Computed values

MnCrO₄ (P2₁/m), -1.6% uniaxial strain along [001]
functional: GGA-PBEsol
largest atomic spin magnetic moment: 2.802 μB
total energy per atom referenced to zero strain: 0.799 meV per atom
axial stress under uniaxial loading (tensile positive): -1.470 GPa

VTiHfN₃ (P3̄m1), P-3m1 order with 0% unlike pairs
functional: r2SCAN+rVV10
remark: doubtful: it includes the strain energy of another functional's geometry
formation energy from the elements: -1.8 eV atom⁻¹

SnIn₂CdSb₄ (Cm), -0.75% biaxial strain in the (001) plane
functional: r2SCAN meta-GGA
computed bandgap energy: 0.0 eV

Fe₂Mn (P3̄m1), -1.5% biaxial strain in the (0001) plane
functional: GGA-PBE
frequency of the lowest Γ-point optical mode (negative values denote imaginary frequencies): 152.8 cm⁻¹

ordered Mg₀.₇₅Zn₀.₂₅O (P4/mmm), -3% uniaxial strain along [001]
functional: GGA-PBEsol
total energy per atom referenced to zero strain: 7.076 meV per atom
axial stress under uniaxial loading (tensile positive): -8.246 GPa

Lu2Ge2O5 (P-3m1), at 4 GPa
functional: GGA-PBE
computed lowest direct bandgap: 0.870 eV

SnGe4Te5 (R3m)
functional: revPBE
volume per atom: 31 Å³/atom

GePb3C4 (R3m), at 15 GPa
functional: GGA-PBE
volume per atom: 15 Å³/atom

MnIrKAs₂ (I4̄m2)
functional: PET-OMat-S (machine-learned potential)
incompressibility: 39 GPa

Pb2SeTe (R-3m)
functional: GGA-PBE
formation energy from the elements: -0.5 eV atom⁻¹

BaSnTi2O7 (Imma)
functional: r2SCAN meta-GGA
volume per atom: 12 Å³/atom

hcp Ag (P63/mmc)
functional: r2SCAN meta-GGA
remark: doubtful: the k-mesh, or the interpolation on it, may be too coarse
c: 4.734 Å
mean nearest-neighbour distance: 2.903 Å
shortest bond length from Ag to its first coordination sphere: 2.903 Å
first-shell Ag bond distance (max.): 2.911 Å
experiment: a = 2.93, c = 4.79 Å (diffraction)

ordered In₀.₇₅Sc₀.₂₅N (P3m1)
functional: DFT-LDA
directional harmonic mean hole mass ⟨1/mh*⟩⁻¹: 0.304 m₀

SnMo₆As (Pm3̄)
functional: GGA-PBE
formation energy from the elements: 0.0 eV atom⁻¹

GaBiLi₂O₄ (P3̄m1)
functional: DFT-LDA
remark: without LO-TO splitting
highest-frequency Γ mode without LO–TO splitting: 930 cm⁻¹

AlLa₂As₃ (P6̄m2), on the lattice of Y2AlAs3
functional: GGA-PBEsol
DOS near EF (about ±0.2 eV): 0.602 states/eV per atom

Mg₄SSe₂Te (P3m1)
functional: GGA-PBEsol
directional harmonic mean hole mass ⟨1/mh*⟩⁻¹: 0.489 m₀

InAl2Sb3 (P3m1), +1.5% uniaxial strain along [1-100]
functional: GGA-PBE
total energy per atom referenced to zero strain: 1.497 meV per atom
axial stress under uniaxial loading (tensile positive): 0.997 GPa

hcp Sr (P6₃/mmc)
functional: r2SCAN meta-GGA
DOS near EF (about ±0.2 eV): 1.176 states/eV per atom

SnHfPb₂O₆ (P4/mmm)
functional: DFT-LDA
computed lowest direct bandgap: 2.416 eV

ZrSi₅N₈ (I4̄)
functional: PET-OMat-S+D3(BJ) (machine-learned potential)
elastic stiffness constant C11: 73.68 GPa
elastic stiffness constant C12: 454.0 GPa
elastic stiffness constant C13: 180.1 GPa
elastic stiffness constant C33: 246.7 GPa
elastic stiffness constant C44: 112.9 GPa

InAlO3 (Pm-3m), at 4 GPa
functional: GGA-PBEsol
DOS near EF (about ±0.2 eV): 0.247 states/eV per atom

Pb₄SSeTe₂ (Fmmm)
functional: r2SCAN+rVV10
remark: doubtful: it includes the strain energy of another functional's geometry
formation energy from the elements: -0.6 eV atom⁻¹

CSi₃ (P3m1), +1.2% biaxial strain in the (0001) plane
functional: GGA-PBE
volume per atom: 15 Å³/atom